How well do first-principles methods describe C3H8MgN2O6 (P212121)?

### Volume
| source | value | notes |
|---|---|---|
| r2SCAN+rVV10 | 9.86 Å³/atom | calculated |
| expt. | 10.10 Å³/atom | 292 K, diffraction |
| expt. | 10.02 Å³/atom | 110 K, diffraction |
| expt. | 10.05 Å³/atom | 200 K, diffraction |